Formula  Space group  Functional  Result  lab value
ordered Ge0.5Si2.5N4  Pm, No. 6  PBE  lattice constant a 7.723 Å; lattice constant b 2.957 Å; lattice constant c 7.746 Å  -
thortveitite-type Mg2As2O7  C2/m  PBEsol  lattice constant a 6.518 Å; lattice constant b 8.581 Å; lattice constant c 4.782 Å; density 3.953 g/cm³; mean distance to the nearest neighbour 1.756 Å; β of the conventional cell 102.8 °  a = 6.567, b = 8.524, c = 4.739 Å (X-ray diffraction, on the paper's own axes), density = 3.982 g/cm³ (thortveitite type, directly measured density)